DFT results

Task: estimate the PBEsol result for the (100) face of m-HfO2 (10.0 Å film).
Answer: ionization energy 7.28 eV

Task: estimate the mBEEF result for a sheet of CuC4NH3I (space group P-1) (2 layers).
Answer: ionization energy 4.58 eV

Task: estimate the HSE06 result for a sheet of Sn2HfF8.
Answer: ionization energy 7.24 eV

Q: What does r2SCAN+rVV10 give for a sheet of SnGeTe2 (space group Pmc21) (1 layer) (remark: doubtful)?
A: The ionization energy is 4.18 eV.

Task: estimate the PBEsol result for the (010) surface of BaCaC2O6 (space group P21/m) (5.2 Å film).
Answer: ionization energy 6.24 eV

Q: What does HISS+SOC give for the (100) face of MgRb2HF3 (space group Immm, #71) (8.1 Å film)?
A: The ionization energy is 5.48 eV.

Q: What does r2SCAN give for the (001) face of rutile TiO2 (7.4 Å film)?
A: The ionization energy is 5.94 eV.
As measured, it has an ionisation energy of 7.36 eV (single crystal, (001) face, photoelectron spectroscopy).

Task: estimate the PBEsol+D3(BJ) result for the (100) face of SnSrLi2Se4 (space group I-42m, #121) (10.5 Å film).
Answer: ionization energy 6.07 eV